Relaxed structures from a DFT study of Ir on Te's site in TeO2 (P41212)

They can include metastable forms and reference structures, such as a clean host or a free molecule. Learned potentials proposed many of the starting structures, and made any amorphous part.

A periodic cell (IrO32Te15, charge -1, atomic moments summing to 1.9 μB), relaxed in r2SCAN with forces of up to 0.23 eV/Å left:
48
Lattice="-9.6885 0 0 0 -9.6885 0 -4.8443 -4.8443 7.7035" pbc="T T T"
Te -4.668 -9.579 0.001
Te -9.571 -4.679 -0.001
Te -4.718 -4.72 0.001
O -3.102 -6.032 0.509
O -3.147 -1.206 0.538
O -7.847 -0.977 0.455
O -8.076 -6.029 0.635
O -4.169 -8.424 1.415
O -4.179 -3.628 1.426
O -9.028 -3.483 1.353
O -9.206 -8.493 1.79
Te -2.54 -7.164 1.909
Te -7.443 -2.163 1.855
Te -7.511 -7.189 2.005
Te -2.563 -2.286 1.96
O -6.103 -10.313 2.431
O -10.869 -5.556 2.407
O -6.134 -5.625 2.448
O -11.111 -10.366 2.538
O -3.76 -11.484 3.339
O -8.576 -11.385 3.286
O -3.626 -6.608 3.33
O -8.495 -6.569 3.499
Te -4.98 -9.804 3.843
Te -9.808 -4.966 3.845
Te -4.992 -5.042 3.844
Te -9.883 -9.825 3.852
O -11.405 -3.617 4.192
O -6.648 -8.586 4.356
O -11.442 -8.464 4.38
O -6.54 -3.719 4.417
O -5.521 -6.256 5.177
O -10.455 -10.964 5.266
O -5.487 -10.922 5.258
O -10.41 -6.002 5.294
Te -12.007 -12.324 5.694
Te -12.006 -7.383 5.806
Te -7.12 -7.398 5.754
Te -6.994 -12.28 5.856
O -13.333 -4.357 5.909
O -13.241 -9.018 6.308
O -8.448 -9.021 6.298
O -8.291 -4.186 6.377
O -10.858 -12.917 7.058
O -5.763 -12.642 7.236
O -6.022 -7.98 7.16
O -10.855 -7.928 7.197
Ir -14.008 -14.009 7.691

A periodic cell (IrO32Te15, charge +1, atomic moments summing to 1.8 μB), relaxed in r2SCAN with forces of up to 0.34 eV/Å left:
48
Lattice="-9.6885 0 0 0 -9.6885 0 -4.8443 -4.8443 7.7035" pbc="T T T"
Te -4.697 -4.718 0.015
Ir -9.497 -9.405 0.281
O -3.171 -1.143 0.423
O -3.106 -5.998 0.528
O -7.954 -5.949 0.539
O -8.106 -1.045 0.594
O -4.213 -8.402 1.4
O -9.058 -3.508 1.387
O -4.106 -3.543 1.393
O -9.083 -8.275 1.733
Te -2.565 -2.278 1.786
Te -2.579 -7.145 1.932
Te -7.459 -2.276 1.929
O -10.618 -10.196 2.033
Te -7.328 -7.008 1.963
O -6.082 -10.431 2.422
O -10.915 -5.576 2.426
O -6.025 -5.452 2.429
O -3.517 -11.317 3.269
O -8.486 -11.447 3.403
O -3.682 -6.607 3.362
O -8.39 -6.462 3.412
Te -9.793 -9.803 3.761
Te -4.999 -9.875 3.87
Te -9.874 -4.991 3.877
Te -4.949 -5.043 3.937
O -11.457 -8.58 4.295
O -6.648 -8.65 4.376
O -11.607 -3.896 4.429
O -6.599 -3.805 4.451
O -10.512 -11.067 4.973
O -5.431 -11.106 5.242
O -10.309 -6.21 5.245
O -5.516 -6.257 5.253
Te -12.015 -12.257 5.694
Te -11.959 -7.442 5.73
Te -7.158 -7.449 5.74
Te -7.077 -12.365 5.863
O -8.496 -9.057 6.255
O -13.332 -8.985 6.251
O -8.501 -4.13 6.266
O -13.482 -4.175 6.392
O -10.908 -12.764 7.133
O -10.906 -7.988 7.196
O -6.119 -8.006 7.224
O -6.11 -13.041 7.418
Te -9.607 -14.367 7.697
Te -14.41 -9.526 7.699

A periodic cell (IrO32Te15, charge +3, atomic moments summing to 1.8 μB), relaxed in r2SCAN with forces of up to 0.18 eV/Å left:
48
Lattice="-9.6885 0 0 0 -9.6885 0 -4.8443 -4.8443 7.7035" pbc="T T T"
Te -4.64 -9.525 0.007
Te -9.494 -4.74 0.005
Te -4.684 -4.718 0.045
O -8.539 -1.46 0.254
O -7.897 -6.06 0.544
O -3.118 -6.039 0.512
O -3.17 -1.257 0.484
O -8.982 -8.732 1.202
O -4.116 -8.463 1.474
O -8.952 -3.717 1.511
O -4.188 -3.656 1.507
Te -7.572 -2.224 1.868
Te -7.329 -7.074 2.027
Te -2.593 -7.085 1.995
Te -2.599 -2.281 1.977
O -11.075 -10.291 2.399
O -6.269 -10.322 2.44
O -11.068 -5.43 2.474
O -6.17 -5.598 2.675
O -8.702 -6.72 3.248
O -8.666 -11.414 3.273
O -3.771 -11.456 3.364
O -3.754 -6.575 3.432
Te -9.889 -9.725 3.725
Te -5.047 -9.847 3.825
Te -9.832 -5 3.826
Te -4.901 -4.916 3.928
O -6.592 -3.591 4.222
O -11.44 -8.491 4.344
O -11.285 -3.515 4.328
O -6.51 -8.357 4.411
O -5.608 -10.902 5.291
O -10.284 -10.794 5.27
O -10.415 -6.083 5.273
Te -7.111 -12.307 5.737
O -5.339 -5.724 5.657
Te -11.736 -12.062 5.751
Te -11.916 -7.408 5.809
Te -7.174 -7.486 5.936
O -13 -4.276 6.138
O -13.231 -8.989 6.304
O -8.393 -8.994 6.312
O -8.308 -4.23 6.294
O -5.864 -12.97 7.071
O -10.691 -12.684 7.173
O -10.796 -7.937 7.212
O -5.988 -8.048 7.295
Ir -14.259 -4.701 7.347

A periodic cell (IrO32Te15, charge -3), relaxed in r2SCAN with forces of up to 0.22 eV/Å left:
48
Lattice="-9.6885 0 0 0 -9.6885 0 -4.8443 -4.8443 7.7035" pbc="T T T"
Te -4.623 -9.62 -0.001
Ir -9.019 -9.021 0
Te -9.619 -4.623 0
O -3.099 -6.047 0.51
O -7.823 -0.962 0.463
O -3.034 -1.169 0.583
O -8.176 -5.922 0.668
O -9.08 -3.401 1.337
O -4.146 -8.45 1.408
O -4.143 -3.595 1.379
O -9.441 -8.39 1.926
Te -7.802 -7.369 1.85
Te -2.508 -7.181 1.898
Te -7.439 -2.146 1.87
Te -2.516 -2.277 2.011
O -6.04 -5.587 2.315
O -6.09 -10.301 2.441
O -10.858 -5.557 2.394
O -11.09 -10.406 2.638
O -3.794 -11.49 3.32
O -8.523 -11.384 3.339
O -3.593 -6.613 3.322
O -8.475 -6.513 3.492
Te -4.979 -5.034 3.722
Te -4.958 -9.801 3.85
Te -9.799 -4.956 3.85
Te -9.88 -9.823 3.98
O -11.354 -3.626 4.211
O -6.642 -8.633 4.383
O -11.455 -8.433 4.382
O -6.538 -3.673 4.366
O -5.563 -6.239 5.07
O -5.457 -10.929 5.264
O -10.401 -6.01 5.311
O -10.434 -10.881 5.39
Te -7.119 -7.357 5.694
Te -6.989 -12.28 5.837
Te -12.023 -7.351 5.808
O -13.227 -4.595 5.779
Te -12.209 -12.642 5.851
O -13.292 -8.988 6.297
O -8.436 -8.988 6.325
O -8.242 -4.235 6.369
O -10.764 -13.017 7.036
O -6.009 -7.876 7.121
O -5.801 -12.664 7.241
O -10.888 -7.942 7.195
Te -9.57 -9.57 7.702

A periodic cell (IrO32Te15, charge -2, atomic moments summing to 1 μB), relaxed in r2SCAN with forces of up to 0.19 eV/Å left:
48
Lattice="-9.6885 0 0 0 -9.6885 0 -4.8443 -4.8443 7.7035" pbc="T T T"
Te -4.726 -4.725 0.006
Te -9.616 -4.646 -0.001
O -3.107 -6.057 0.518
O -7.934 -0.995 0.483
O -3.091 -1.188 0.563
O -8.175 -5.971 0.663
O -4.169 -8.449 1.424
O -4.166 -3.619 1.41
O -9.066 -3.452 1.359
O -9.371 -8.491 1.916
Te -7.753 -7.359 1.877
Te -2.528 -7.185 1.913
Te -7.466 -2.161 1.875
Te -2.53 -2.282 1.987
O -6.113 -10.305 2.424
O -10.864 -5.58 2.398
O -6.087 -5.627 2.379
O -11.095 -10.395 2.595
O -3.775 -11.481 3.327
O -8.547 -11.398 3.342
O -3.605 -6.628 3.34
O -8.498 -6.567 3.486
Te -4.979 -9.789 3.828
Te -4.99 -5.05 3.753
Te -9.783 -4.993 3.832
Te -9.878 -9.834 3.931
O -11.36 -3.595 4.154
O -6.641 -8.593 4.361
O -11.448 -8.44 4.385
O -6.526 -3.676 4.389
O -5.54 -6.221 5.144
O -5.48 -10.904 5.247
O -10.466 -10.94 5.328
O -10.406 -5.989 5.307
Te -12.066 -12.468 5.724
Te -7.112 -7.357 5.718
Te -6.963 -12.271 5.848
Te -12.021 -7.364 5.813
O -13.203 -4.447 5.844
O -13.27 -8.996 6.313
O -8.439 -9.01 6.324
O -8.223 -4.199 6.404
O -10.795 -12.974 7.03
O -6.016 -7.902 7.141
O -5.673 -12.581 7.215
O -10.877 -7.93 7.204
Te -9.479 -14.448 7.7
Ir -13.888 -13.877 7.68

A periodic cell (IrO32Te15, atomic moments summing to 0.9 μB), relaxed in r2SCAN with forces of up to 0.37 eV/Å left:
48
Lattice="-9.6885 0 0 0 -9.6885 0 -4.8443 -4.8443 7.7035" pbc="T T T"
Te -9.558 -4.711 0.015
Te -4.698 -4.715 0.03
Ir -9.54 -9.447 0.216
O -3.156 -1.143 0.419
O -7.977 -5.987 0.528
O -3.112 -5.985 0.555
O -8.093 -1.113 0.555
O -4.204 -8.401 1.395
O -9.033 -3.564 1.417
O -4.107 -3.527 1.391
O -9.098 -8.28 1.733
Te -2.535 -2.26 1.79
Te -7.43 -7.11 1.948
Te -2.566 -7.149 1.94
Te -7.445 -2.258 1.898
O -10.646 -10.218 2.007
O -6.067 -10.4 2.432
O -10.903 -5.578 2.431
O -6.043 -5.486 2.437
O -3.509 -11.298 3.258
O -8.489 -11.433 3.37
O -3.671 -6.602 3.368
O -8.406 -6.48 3.432
Te -9.791 -9.819 3.733
Te -4.981 -9.855 3.873
Te -9.864 -4.989 3.884
Te -4.974 -5.039 3.915
O -11.466 -8.562 4.301
O -6.636 -8.643 4.397
O -11.608 -3.891 4.412
O -6.605 -3.792 4.467
O -10.527 -11.067 4.944
O -5.411 -11.09 5.233
O -10.322 -6.184 5.263
O -5.514 -6.236 5.274
Te -12.06 -12.301 5.717
Te -11.975 -7.442 5.739
Te -7.147 -7.439 5.759
Te -7.077 -12.336 5.879
O -8.481 -9.051 6.28
O -13.321 -8.991 6.277
O -8.493 -4.128 6.281
O -13.452 -4.166 6.358
O -10.905 -12.783 7.132
O -10.897 -7.986 7.188
O -6.102 -7.991 7.237
O -6.061 -12.875 7.418
Te -9.609 -14.368 7.7

A periodic cell (IrO32Te15, charge +2, atomic moments summing to 2.7 μB), relaxed in r2SCAN with forces of up to 0.26 eV/Å left:
48
Lattice="-9.6885 0 0 0 -9.6885 0 -4.8443 -4.8443 7.7035" pbc="T T T"
Ir -9.552 -9.444 0.316
O -3.182 -1.142 0.428
O -3.109 -5.986 0.517
O -7.906 -5.917 0.54
O -8.133 -1.08 0.591
O -4.234 -8.39 1.393
O -4.137 -3.557 1.387
O -9.077 -3.509 1.405
O -9.003 -8.304 1.622
Te -2.615 -2.323 1.775
Te -2.605 -7.136 1.929
Te -7.472 -2.286 1.944
O -10.619 -10.204 2.024
Te -7.222 -6.919 1.966
O -6.088 -10.455 2.424
O -10.924 -5.584 2.427
O -6.006 -5.402 2.446
O -3.515 -11.35 3.287
O -8.495 -11.426 3.421
O -3.714 -6.591 3.361
O -8.377 -6.483 3.379
Te -9.775 -9.777 3.744
Te -5.013 -9.896 3.879
Te -9.858 -5.005 3.862
Te -4.922 -5.015 3.981
O -11.443 -8.611 4.295
O -6.626 -8.616 4.353
O -11.578 -3.864 4.43
O -6.601 -3.805 4.449
O -10.463 -11.032 5.005
O -10.3 -6.225 5.227
O -5.457 -11.104 5.266
O -5.5 -6.212 5.306
Te -11.943 -12.19 5.661
Te -11.942 -7.455 5.727
Te -7.157 -7.449 5.738
Te -7.099 -12.394 5.868
O -8.505 -9.064 6.206
O -8.524 -4.143 6.244
O -13.318 -8.983 6.254
O -13.559 -4.181 6.468
O -10.911 -12.752 7.125
O -10.888 -7.981 7.198
O -6.119 -8.015 7.222
O -6.207 -13.146 7.459
Te -9.612 -14.374 7.698
Te -9.547 -9.56 7.683
Te -14.401 -9.519 7.701

A periodic cell (IrO32Te15, charge -5), relaxed in r2SCAN with forces of up to 0.14 eV/Å left:
48
Lattice="-9.6885 0 0 0 -9.6885 0 -4.8443 -4.8443 7.7035" pbc="T T T"
Te -4.704 -4.81 0.097
Ir -9.065 -8.944 0.202
O -7.922 -0.953 0.509
O -3.036 -1.186 0.586
O -8.165 -5.854 0.69
O -3.115 -5.938 0.671
O -9.153 -3.442 1.342
O -4.157 -8.46 1.355
O -4.238 -3.529 1.403
Te -7.818 -7.405 1.798
Te -7.473 -2.23 1.84
Te -2.482 -7.157 1.987
Te -2.503 -2.297 1.997
O -5.792 -5.712 2.087
O -9.439 -8.425 2.189
O -10.771 -5.577 2.372
O -6.105 -10.377 2.499
O -11.05 -10.434 2.591
O -3.735 -11.471 3.331
O -8.591 -11.41 3.265
O -3.493 -6.56 3.425
O -8.396 -6.398 3.449
O -6.842 -3.709 3.588
Te -5.256 -4.848 3.652
Te -9.749 -4.962 3.85
Te -4.973 -9.807 3.873
Te -9.855 -9.923 3.997
O -11.467 -3.682 4.195
O -6.661 -8.679 4.431
O -11.477 -8.524 4.383
O -5.801 -6.156 4.945
O -10.427 -6.066 5.233
O -10.519 -11.036 5.325
O -5.336 -10.968 5.285
Te -7.202 -7.388 5.719
Te -12.189 -12.597 5.797
Te -12.042 -7.367 5.755
Te -6.636 -12.595 5.886
O -13.242 -4.494 5.992
O -13.331 -9.005 6.301
O -8.344 -4.41 6.306
O -8.398 -9.029 6.431
O -10.819 -13.047 7.051
O -10.901 -7.956 7.12
O -5.997 -7.798 7.093
O -5.725 -12.372 7.638
Te -9.517 -14.506 7.702
Te -14.502 -9.521 7.699

A periodic cell (IrO32Te15, charge -4, atomic moments summing to 0.7 μB), relaxed in r2SCAN with forces of up to 0.28 eV/Å left:
48
Lattice="-9.6885 0 0 0 -9.6885 0 -4.8443 -4.8443 7.7035" pbc="T T T"
Ir -8.992 -8.994 0
Te -9.641 -4.664 0.002
Te -4.739 -4.739 0
O -3.108 -6.06 0.505
O -7.823 -0.959 0.454
O -3.043 -1.18 0.592
O -8.154 -5.925 0.663
O -9.088 -3.432 1.336
O -4.152 -8.476 1.411
O -4.142 -3.604 1.379
Te -7.771 -7.37 1.848
O -9.417 -8.383 1.932
Te -2.495 -7.197 1.892
Te -7.428 -2.166 1.867
Te -2.506 -2.288 2.01
O -6.031 -5.577 2.305
O -10.856 -5.585 2.413
O -6.086 -10.306 2.451
O -11.071 -10.417 2.638
O -3.777 -11.489 3.321
O -8.52 -11.396 3.34
O -3.595 -6.598 3.314
O -8.441 -6.493 3.485
Te -4.977 -5.021 3.717
Te -4.947 -9.791 3.851
Te -9.784 -4.942 3.85
Te -9.867 -9.82 3.986
O -11.333 -3.593 4.218
O -6.642 -8.617 4.383
O -11.44 -8.435 4.39
O -6.551 -3.671 4.364
O -5.574 -6.221 5.069
O -5.463 -10.925 5.254
O -10.429 -6.009 5.292
O -10.424 -10.873 5.4
Te -7.131 -7.348 5.696
Te -7.011 -12.269 5.838
Te -12.039 -7.338 5.814
O -13.222 -4.572 5.772
Te -12.212 -12.612 5.853
O -13.317 -8.994 6.294
O -8.446 -8.987 6.326
O -8.275 -4.243 6.37
O -10.768 -12.998 7.041
O -6.023 -7.886 7.112
O -5.8 -12.665 7.248
O -10.901 -7.951 7.2
Te -9.509 -14.487 7.702

A periodic cell (IrO32Te15, charge +1, atomic moments summing to 1.8 μB), relaxed in r2SCAN with forces of up to 0.28 eV/Å left:
48
Lattice="-9.6885 0 0 0 -9.6885 0 -4.8443 -4.8443 7.7035" pbc="T T T"
Te -4.688 -9.544 0.001
Ir -9.31 -9.268 0.001
O -3.087 -5.984 0.482
O -3.162 -1.151 0.519
O -8.1 -1.036 0.462
O -8.037 -6.029 0.583
O -4.188 -8.373 1.393
O -4.175 -3.579 1.433
O -9.039 -3.493 1.388
O -9.116 -8.484 1.634
Te -2.575 -7.107 1.905
Te -2.581 -2.259 1.93
Te -7.481 -2.202 1.894
Te -7.336 -7.021 2.007
O -6.143 -10.337 2.415
O -10.922 -5.524 2.423
O -6.104 -5.475 2.413
O -11.027 -10.34 2.463
O -8.56 -11.383 3.34
O -3.719 -11.435 3.35
O -3.691 -6.568 3.318
O -8.474 -6.546 3.426
Te -9.872 -9.776 3.821
Te -9.835 -4.958 3.847
Te -5.02 -9.829 3.851
Te -4.967 -4.998 3.864
O -11.437 -3.616 4.273
O -6.641 -8.555 4.357
O -11.452 -8.509 4.375
O -6.58 -3.686 4.352
O -5.537 -6.17 5.202
O -5.518 -10.965 5.28
O -10.356 -10.926 5.262
O -10.394 -6.056 5.265
Te -11.9 -12.143 5.677
Te -7.084 -12.292 5.796
Te -11.988 -7.383 5.784
Te -7.147 -7.392 5.758
O -13.384 -4.237 6.072
O -13.266 -8.99 6.293
O -8.467 -8.979 6.268
O -8.382 -4.157 6.304
O -10.914 -12.839 7.109
O -5.931 -12.911 7.242
O -6.038 -7.958 7.179
O -10.877 -7.896 7.215
Te -14.43 -9.484 7.691
Te -9.555 -9.516 7.702

A periodic cell (IrO32Te15, atomic moments summing to 0.9 μB), relaxed in r2SCAN with forces of up to 0.25 eV/Å left:
48
Lattice="-9.6885 0 0 0 -9.6885 0 -4.8443 -4.8443 7.7035" pbc="T T T"
Te -9.546 -4.785 0.021
Te -4.709 -4.699 0.008
O -8.272 -1.352 0.35
O -3.187 -1.247 0.439
O -7.985 -6.093 0.527
O -3.156 -6.031 0.554
O -4.17 -8.475 1.438
O -4.204 -3.592 1.439
O -8.972 -8.595 1.492
O -8.984 -3.712 1.476
Te -7.521 -7.278 1.938
Te -7.541 -2.26 1.851
Te -2.588 -2.298 1.888
Te -2.604 -7.129 1.991
O -10.921 -10.314 2.193
O -6.215 -10.316 2.469
O -11.008 -5.515 2.451
O -6.192 -5.636 2.706
O -8.627 -11.463 3.297
O -3.667 -11.396 3.313
O -8.681 -6.737 3.327
O -3.717 -6.621 3.428
Te -9.851 -9.808 3.69
Te -9.831 -5.051 3.848
Te -5.03 -9.833 3.853
Te -5.006 -4.963 3.971
O -11.491 -8.551 4.299
O -11.409 -3.689 4.341
O -6.623 -3.659 4.367
O -6.504 -8.423 4.451
O -10.415 -10.925 5.126
O -5.535 -10.975 5.272
O -10.402 -6.134 5.28
O -5.435 -5.877 5.646
Te -11.929 -12.223 5.728
Te -12.009 -7.448 5.747
Te -7.118 -12.302 5.84
Te -7.122 -7.396 5.9
O -13.213 -4.204 6.146
O -13.295 -9.053 6.304
O -8.41 -8.983 6.319
O -8.416 -4.194 6.298
O -10.794 -12.749 7.149
O -5.959 -12.892 7.238
O -10.879 -7.991 7.164
O -6.038 -7.996 7.312
Ir -14.356 -14.393 7.54
Te -9.58 -14.379 7.698

A periodic cell (IrO32Te15, atomic moments summing to 0.9 μB), relaxed in r2SCAN with forces of up to 0.26 eV/Å left:
48
Lattice="-9.6885 0 0 0 -9.6885 0 -4.8443 -4.8443 7.7035" pbc="T T T"
Te -9.51 -4.748 0.024
Te -4.675 -4.671 0.01
O -8.198 -1.276 0.381
O -3.158 -1.204 0.419
O -7.932 -6.024 0.533
O -3.127 -5.999 0.562
O -4.151 -8.437 1.434
O -4.154 -3.55 1.428
O -8.951 -8.496 1.531
O -8.967 -3.652 1.466
Te -7.465 -7.21 1.945
Te -2.544 -2.264 1.853
Te -7.489 -2.235 1.855
Te -2.572 -7.105 1.993
O -10.805 -10.265 2.082
O -10.967 -5.497 2.447
O -6.16 -10.305 2.469
O -6.127 -5.583 2.693
O -8.566 -11.434 3.306
O -3.589 -11.335 3.291
O -8.605 -6.658 3.346
O -3.681 -6.59 3.436
Te -9.808 -9.784 3.667
Te -4.985 -9.813 3.862
Te -9.814 -5.009 3.857
Te -4.967 -4.941 4.002
O -11.457 -8.526 4.281
O -11.442 -3.721 4.368
O -6.595 -3.66 4.398
O -6.477 -8.416 4.45
O -10.421 -10.93 5.048
O -5.476 -10.979 5.267
O -10.354 -6.121 5.279
O -5.417 -5.889 5.65
Te -11.943 -12.219 5.731
Te -11.968 -7.424 5.735
Te -7.088 -12.286 5.858
Te -7.096 -7.371 5.887
O -13.256 -4.135 6.207
O -13.278 -9.01 6.295
O -8.391 -8.972 6.307
O -8.422 -4.147 6.288
O -10.795 -12.724 7.151
O -10.853 -7.97 7.162
O -5.981 -12.881 7.295
O -6.032 -7.977 7.316
Ir -14.358 -14.362 7.632
Te -9.567 -14.345 7.7

A periodic cell (IrO32Te15, charge -1), relaxed in r2SCAN with forces of up to 0.26 eV/Å left:
48
Lattice="-9.6885 0 0 0 -9.6885 0 -4.8443 -4.8443 7.7035" pbc="T T T"
Te -4.736 -9.531 0.006
Te -9.514 -4.716 0.02
Te -4.652 -4.699 0.047
Ir -9.528 -9.493 0.222
O -3.085 -1.149 0.414
O -7.937 -5.982 0.535
O -7.956 -1.081 0.541
O -3.082 -5.993 0.57
O -4.154 -8.417 1.406
O -8.987 -3.566 1.417
O -4.063 -3.518 1.397
O -9.093 -8.256 1.686
Te -2.456 -2.222 1.819
Te -7.394 -2.248 1.888
Te -7.442 -7.151 1.955
Te -2.526 -7.157 1.953
O -10.675 -10.245 2.088
O -10.877 -5.564 2.443
O -6.032 -10.373 2.463
O -6.014 -5.505 2.477
O -3.489 -11.291 3.259
O -8.46 -11.445 3.355
O -3.635 -6.611 3.38
O -8.405 -6.485 3.435
Te -9.751 -9.842 3.774
Te -4.92 -9.839 3.88
Te -9.837 -4.967 3.893
Te -4.938 -5.014 3.933
O -11.421 -8.533 4.324
O -6.57 -8.599 4.418
O -11.56 -3.869 4.406
O -6.573 -3.787 4.465
O -10.464 -11.038 5
O -5.361 -11.056 5.248
O -10.293 -6.151 5.286
O -5.459 -6.188 5.332
Te -12.127 -12.402 5.795
Te -11.94 -7.421 5.751
Te -7.093 -7.415 5.786
Te -7.039 -12.331 5.889
O -13.278 -8.98 6.293
O -8.416 -9.028 6.308
O -13.431 -4.133 6.266
O -8.509 -4.106 6.271
O -10.924 -12.846 7.202
O -10.851 -7.977 7.19
O -6.043 -7.974 7.254
O -6.102 -12.917 7.414

A periodic cell (IrO32Te15, charge -1), relaxed in r2SCAN with forces of up to 0.23 eV/Å left:
48
Lattice="-9.6885 0 0 0 -9.6885 0 -4.8443 -4.8443 7.7035" pbc="T T T"
Te -4.744 -9.532 0
Te -9.515 -4.74 0.028
Te -4.663 -4.697 0.025
Ir -9.537 -9.547 0.122
O -3.118 -1.181 0.411
O -7.955 -6.018 0.542
O -7.99 -1.17 0.46
O -3.107 -6.011 0.573
O -4.163 -8.437 1.419
O -8.987 -3.614 1.441
O -4.09 -3.541 1.398
O -9.005 -8.406 1.631
Te -2.48 -2.237 1.829
Te -7.411 -2.257 1.867
Te -7.452 -7.189 1.956
Te -2.557 -7.153 1.977
O -10.731 -10.262 2.07
O -10.914 -5.56 2.443
O -6.086 -10.346 2.466
O -6.064 -5.538 2.579
O -8.503 -11.442 3.314
O -3.531 -11.314 3.263
O -8.497 -6.58 3.406
O -3.665 -6.618 3.41
Te -9.777 -9.833 3.733
Te -4.937 -9.833 3.866
Te -9.836 -4.99 3.877
Te -4.952 -4.985 3.979
O -11.438 -8.522 4.308
O -6.519 -8.511 4.425
O -11.518 -3.811 4.369
O -6.582 -3.747 4.46
O -10.459 -11.005 5.006
O -5.404 -11.023 5.247
O -10.328 -6.127 5.294
O -5.443 -6.072 5.491
Te -12.1 -12.376 5.777
Te -11.958 -7.425 5.754
Te -7.085 -7.386 5.825
Te -7.059 -12.314 5.896
O -13.356 -4.165 6.217
O -13.277 -8.996 6.305
O -8.399 -9.016 6.308
O -8.485 -4.126 6.281
O -10.888 -12.822 7.181
O -10.844 -7.981 7.174
O -6.047 -7.986 7.282
O -6.059 -12.903 7.373

A periodic cell (IrO32Te15, charge -1, atomic moments summing to 1.8 μB), relaxed in r2SCAN with forces of up to 0.28 eV/Å left:
48
Lattice="-9.6885 0 0 0 -9.6885 0 -4.8443 -4.8443 7.7035" pbc="T T T"
Te -4.719 -9.536 0.006
Te -9.532 -4.701 0.02
Te -4.653 -4.699 0.06
Ir -9.48 -9.445 0.224
O -3.061 -1.111 0.441
O -8.017 -1.059 0.541
O -8.02 -6.017 0.572
O -3.045 -5.989 0.554
O -4.162 -8.391 1.392
O -9.003 -3.538 1.412
O -4.044 -3.506 1.39
Te -2.447 -2.199 1.838
O -9.023 -8.268 1.922
Te -2.505 -7.157 1.938
Te -7.42 -2.244 1.909
Te -7.459 -7.131 2.013
O -10.68 -10.252 2.162
O -6.045 -10.375 2.435
O -10.809 -5.603 2.429
O -5.955 -5.432 2.369
O -3.513 -11.279 3.263
O -8.441 -11.46 3.407
O -3.596 -6.587 3.355
O -8.282 -6.332 3.525
Te -9.77 -9.847 3.84
Te -4.952 -9.83 3.871
Te -9.829 -4.951 3.9
Te -4.925 -5.012 3.872
O -11.427 -8.534 4.343
O -6.634 -8.656 4.417
O -11.588 -3.859 4.35
O -6.581 -3.773 4.415
O -10.494 -11.068 5.048
O -5.371 -11.066 5.233
O -5.494 -6.268 5.159
O -10.307 -6.138 5.287
Te -12.15 -12.429 5.77
Te -11.952 -7.417 5.767
Te -7.098 -7.409 5.762
Te -7.022 -12.353 5.864
O -13.459 -4.199 6.174
O -13.271 -8.997 6.299
O -8.435 -9.017 6.313
O -8.485 -4.105 6.269
O -10.956 -12.909 7.17
O -10.869 -7.963 7.212
O -6.024 -7.959 7.22
O -6.089 -13.039 7.421

A periodic cell (IrO32Te15, charge -3), relaxed in r2SCAN with forces of up to 0.21 eV/Å left:
48
Lattice="-9.6885 0 0 0 -9.6885 0 -4.8443 -4.8443 7.7035" pbc="T T T"
Te -4.637 -9.592 0.025
Te -9.599 -4.617 0.015
O -3.082 -6.037 0.503
O -7.805 -0.929 0.461
O -3.029 -1.147 0.588
O -8.143 -5.93 0.659
O -9.041 -3.391 1.338
O -4.131 -8.431 1.43
O -4.138 -3.582 1.371
O -9.378 -8.304 1.87
Te -7.73 -7.275 1.947
Te -2.49 -7.152 1.905
Te -7.42 -2.112 1.871
Te -2.522 -2.252 2.018
O -6.08 -5.61 2.351
O -10.85 -5.525 2.412
O -6.092 -10.26 2.46
O -11.074 -10.384 2.634
O -3.805 -11.463 3.317
O -8.519 -11.365 3.333
O -3.585 -6.575 3.32
O -8.45 -6.482 3.543
Te -4.988 -5.022 3.74
Te -4.956 -9.784 3.874
Te -9.852 -4.888 3.893
Te -9.863 -9.784 3.972
O -11.358 -3.61 4.257
O -6.642 -8.611 4.406
O -11.45 -8.401 4.367
O -6.553 -3.68 4.384
O -5.548 -6.247 5.073
O -5.464 -10.925 5.275
O -10.416 -5.993 5.33
O -10.389 -10.807 5.41
Te -7.112 -7.338 5.725
O -13.267 -4.635 5.73
Te -7.006 -12.273 5.842
Te -12.024 -7.338 5.804
Te -12.284 -12.666 5.938
O -13.29 -8.991 6.296
O -8.421 -8.965 6.324
O -8.268 -4.212 6.382
O -10.761 -12.984 7.057
O -6.001 -7.874 7.146
O -5.825 -12.672 7.245
O -10.883 -7.943 7.183
Ir -13.875 -13.86 7.678
Te -9.566 -9.552 7.686

A periodic cell (IrO32Te15, charge -5), relaxed in r2SCAN with forces of up to 0.14 eV/Å left:
48
Lattice="-9.6885 0 0 0 -9.6885 0 -4.8443 -4.8443 7.7035" pbc="T T T"
Te -9.666 -4.79 0.143
O -8.129 -1.281 0.43
O -3.106 -6.071 0.539
O -8.314 -6.174 0.64
O -3.215 -1.365 0.627
O -4.179 -8.517 1.315
O -4.212 -3.742 1.476
O -9.024 -3.752 1.593
Te -2.407 -7.326 1.752
Te -7.461 -2.327 1.783
O -9.212 -8.485 2.083
Te -7.685 -7.428 2.084
Te -2.491 -2.42 2.123
O -6.03 -10.474 2.266
O -5.921 -5.838 2.34
O -10.787 -5.652 2.349
O -10.978 -10.522 2.563
O -3.501 -6.609 3.241
O -8.463 -11.409 3.291
O -3.694 -11.532 3.397
O -8.349 -6.395 3.555
Te -4.781 -5.066 3.564
Te -5.264 -9.699 3.812
Te -9.733 -9.894 3.881
Te -9.788 -5.052 3.859
O -6.571 -3.726 3.927
O -6.729 -8.554 3.988
O -11.458 -3.578 4.259
O -11.535 -8.709 4.484
O -5.68 -10.958 5.219
O -10.569 -6.133 5.176
O -5.083 -6.084 5.204
O -10.222 -11.089 5.276
Te -6.876 -12.619 5.677
Te -12.072 -12.187 5.711
Te -12.095 -7.511 5.808
O -8.678 -4.466 6.272
O -13.137 -3.942 6.268
O -8.397 -8.986 6.405
O -13.347 -9.072 6.46
Te -6.998 -6.451 6.573
Ir -5.358 -4.605 6.665
O -10.84 -12.717 7.156
O -10.901 -7.98 7.185
O -5.921 -7.695 7.528
Te -9.9 -14.342 7.674
O -6.079 -12.547 7.7
Te -9.515 -9.659 7.666
